DFT results

| compound | symmetry | system | theory | remark | cell volume per atom [A^3/atom] | measured |
|---|---|---|---|---|---|---|
| Co3NiSi8 | Pm-3m | - | GFN1-xTB (tight binding) | - | 14 | - |
| rhombohedral Ga$_4$NP$_2$As | R3m, No. 160 | at 6 GPa | TM | doubtful: the cell isn't fully relaxed | 17 | - |
| rhombohedral ScLi$_2$CsBr$_6$ | R-3, No. 148 | - | r²SCAN | - | 35 | - |
| monoclinic FeLiO$_2$ | C2/m, No. 12 | - | GGA-PBEsol | doubtful | 8 | - |
| monoclinic GaInCdSe$_2$Te$_2$ | C2, No. 5 | -1.2% uniaxial strain along [001] | r²SCAN | - | 31 | - |
| NOClF4 | I4cm | at 3 GPa | vdW-DF2 | - | 13 | - |
| trigonal HgMg$_2$SSe$_2$ | P3m1, No. 156 | - | HISS+SOC | - | 26 | - |
| orthorhombic Sn$_2$PbBaF$_8$ | Imm2, No. 44 | - | SevenNet-0 (machine-learned potential) | - | 19 | - |
| trigonal Si$_2$CGe | P3m1, No. 156 | +2.4% biaxial strain in the (0001) plane | AM05 | - | 16 | - |
| tetragonal F | I4/m, No. 87 | at 1 GPa | r2SCAN+D3(BJ) | doubtful | 14 | - |
| tetragonal Ga$_2$Se$_3$ | I4$_1$md, No. 109 | -1.2% biaxial strain in the (001) plane | PET-OMAD-S (machine-learned potential) | - | 27 | unstrained Ga2Se3 (Cc): volume 24.56 Å³/atom (diffraction) |
| beta-SiC | - | -0.5% biaxial strain in the (111) plane | WC | - | 10 | unstrained SiC (F-43m): volume 10.35 Å³/atom (diffraction) |
| monoclinic In₂AlGaN₃Sb | Cm, monoclinic | - | GGA-PBEsol | - | 18 | - |
| trigonal Mg$_2$CaAsP | P3m1, No. 156 | 1 + 1 superlattice | r²SCAN | - | 22 | - |
| cubic KF | Fm-3m, No. 225 | - | r²SCAN | - | 19 | volume 19.11 Å³/atom (diffraction) |
| YTl2BiSe3S | Pm | - | r²SCAN | - | 29 | - |